Ga2CuBa (Cmcm) by DFT (PBEsol) => density of states within about 0.2 eV of the Fermi level 0.487 states/eV per atom, shear modulus (Hill average) 27.97 GPa, Young's modulus (Hill average) 71.36 GPa, Poisson's ratio (Hill average) 0.276, longitudinal speed of sound in a polycrystal 3.753 km/s, transverse speed of sound in a polycrystal 2.088 km/s
chalcopyrite silver aluminium diselenide, Ge substituting for Al, 1 out of 10 by DFT (r2SCAN) => calculated widest gap near the Fermi level 0.737 eV, calculated gap between filled and empty levels 0.083 eV; vs expt.: undoped AgAlSe2 (I-42d): band gap 2.7 eV (powder, diffuse reflectance)
U2N2Te(101) (I4/mmm), film 3.7 angstroms in thickness by HSEsol => largest spin moment on one atom 1.522 μB
GaZn2Sc3 (P4/mmm) by DFT (PBEsol) (remark: without LO-TO splitting) => highest zone-center phonon frequency 223 cm-1
OsSr2H6(110) (Fm-3m), film 5.3 angstroms in thickness by r²SCAN+SOC => surface energy 0.75 J/m2
Al2CdS3Se (P1), neutral vacant Cd site, 35-atom simulation cell by hybrid DFT (HSE06) => calculated widest gap near the Fermi level 2.577 eV, calculated gap between filled and empty levels 2.577 eV
IrCo7Ti8 (I4/mmm) by DFT (r2SCAN) => net magnetic moment 0.44 μB/atom
Ni3Si (trinickel silicide) (Pm-3m), Cd substituting for Si, 1 out of 8 by hybrid DFT (HSE06) => density of states within about 0.4 eV of the Fermi level 0.537 states/eV per atom
ZrMo2Se4Te2, neutral Te vacancy (next to 1 Mo and 2 Zr) in a sheet, 27-atom cell by DFT (PBEsol) (remark: doubtful) => work function 4.91 eV
In2Pt4YCa(11-20) (P-6m2), film 11.3 angstroms in thickness by HSE12 (remark: doubtful: it includes the strain energy of another functional's geometry) => surface energy 1.16 J/m2
PtPdSi (P4/nmm), neutral Pd vacancy, 24-atom cell by DFT (r2SCAN) => largest shift of a host atom 0.138 Å
Cd3Zn3S4Se2 (P1) by DFT (PBEsol) => hole mass (harmonic mean over directions) 0.280 m_e
CoRh (P-3m1) by hybrid DFT (HSE06) (remark: doubtful: it includes the strain energy of another functional's geometry) => formation energy -0.08 eV/atom
LaPd4Sn6, (001) film, about 10 Å thick (on the ordered crystal's own axes) by optB88-vdW (remark: doubtful) => density of states within about 0.2 eV of the Fermi level 0.408 states/eV per atom
K4Ag2SbBi (Amm2), neutral vacant K site (site 2 of 2), 32-atom simulation cell by DFT (r2SCAN) (remark: doubtful: the moment doesn't fit the electron count, so bands are partly filled on this k-mesh) => net spin moment of the cell 0.512 μB, largest spin moment on one atom 0.083 μB
CoIr7 (Fm-3m), Rh substituting for Co, 1 out of 4 by vdW-DF-cx (remark: doubtful: it includes the strain energy of another functional's geometry) => substitution energy -0.33 eV
La4Ge3 (I-43d), neutral native La interstitial, 28-atom supercell, La-rich conditions by DFT (PBEsol) => formation energy 1.72 eV
Sn2ZrO6 (P-31m), neutral native Sn interstitial, 27-atom host supercell, chemical potentials taken from the elemental phases by DFT (PBEsol) => formation energy 4.96 eV
LiTl2FeF6 (Fm-3m), neutral Tl vacancy, 40-atom cell by DFT (PBEsol) => largest spin moment on one atom 3.807 μB
InAu4 (C2/m), neutral vacant In site, 30-atom supercell, In-rich conditions by hybrid DFT (HSE06) (remark: doubtful: it includes the strain energy of another functional's geometry) => formation energy 1.27 eV
Cu3CsO2 (P-3m1), Zn substituting for Cu, 1 out of 18 by hybrid DFT (HSE06) => substitution energy 1.14 eV
SnSi3CGe3 (Pmm2), neutral Ge vacancy (next to 2 Si and 2 Sn), 32-atom cell, from the pure elements by hybrid DFT (HSE06) (remark: doubtful: it includes the strain energy of another functional's geometry) => formation energy 0.57 eV
Mo2Ta5, (001) surface slab, roughly 14 Å in thickness, a {310} face of the cubic parent, outermost tantalum substituted with vanadium by DFT (PBEsol) => work function 3.90 eV
IrWO5 (Pm) by EV93 => density of states within about 0.4 eV of the Fermi level 0.270 states/eV per atom
AcOH(110) (F-43m), film 4.1 angstroms in thickness by hybrid DFT (HSE06) => calculated smallest direct gap 4.005 eV
Zn2Pt3 (R-3m) by DFT (r2SCAN) => lattice constant a 2.829 Å, lattice constant c 31.66 Å, density 16.25 g/cm³, mean distance to the nearest neighbour 2.599 Å, shortest distance between two atoms 2.587 Å
In5RuY (P4/mmm) by vdW-DF3-opt1 => density of states within about 0.4 eV of the Fermi level 0.423 states/eV per atom
Na2CsH3(100) (Immm), film 8.2 angstroms in thickness by BLYP+SOC => calculated smallest direct gap 3.013 eV
Ca2Pd2Cu (C2/m) by hybrid DFT (HSE06) => density of states within about 0.4 eV of the Fermi level 0.278 states/eV per atom
YIrSi3 (I4mm), (100) surface, 4.2 Å film by r²SCAN+SOC (remark: doubtful: it includes the strain energy of another functional's geometry) => surface energy 1.43 J/m2
Ruddlesden-Popper Ba2SnO4 (I4/mmm), C substituting for O (next to 1 Sn), 12.5% C by DFT (r2SCAN) => net spin moment of the cell 2 μB, largest spin moment on one atom 1.233 μB
Cu2SbTe3 (Cc), Cd substituting for Cu (site 1 of 2), 1 out of 12 by DFT (PBEsol) => density of states within about 0.4 eV of the Fermi level 0.435 states/eV per atom